DFT results

cubic CoP3 (Im-3)
functional: MS2
average volume per atom: 14 Å3/atom
lab value: volume 14.33 Å³/atom (diffraction)

rock-salt SY (Fm-3m)
functional: PBEsol, at 300 K with vibrations, on the crystal relaxed again in that
average volume per atom: 21 Å3/atom
lab value: volume 20.65 Å³/atom (diffraction)

SiP2O7 (Pa-3)
functional: r2SCAN+D3
average volume per atom: 11 Å3/atom
lab value: SiP2O7 (P21/c): volume 11.01 Å³/atom (diffraction)

TlBiS2 (R-3m)
functional: BLYP
average volume per atom: 30 Å3/atom
lab value: volume 26.59 Å³/atom (295 K, diffraction)